| crystal | space group | system | functional | remark | result | experiment |
|---|---|---|---|---|---|---|
| NbWAl | P-6m2 | - | MACE-MPA-0 (machine-learned potential) | - | V/N 16.6 Å3/atom | - |
| CdO₃Zn₂ | #156 | - | PBE | - | V/N 13.8 Å3/atom | - |
| GeO₈Si₃ | #12 | - | HSE06@PBE | - | calculated E_gap 5.54 eV | - |
| NiSbSc | #216 | keeping the LuNiSb lattice | PBEsol | - | bulk modulus B 83 GPa | - |
| AlGa₅N₆ | #156 | - | GFN1-xTB (tight binding) | - | V/N 12.8 Å3/atom | - |
| Ba₃HfO₉Ti₂ | #38 | - | PBE+U | doubtful | harmonic mean of the directional hole effective masses 1.394 mₑ | - |
| BN | F-43m | - | GW (G0W0 from PBE) | - | calculated lowest direct band-gap energy E_dir 11.17 eV | BN (hexagonal layered, P63/mmc): smallest direct gap 6.36 eV (film, 300 K, photocurrent excitation spectroscopy) |
| C₂Ge₂HfSi₃ | #38 | - | PBEsol | - | heat of formation 0.18 eV per atom | - |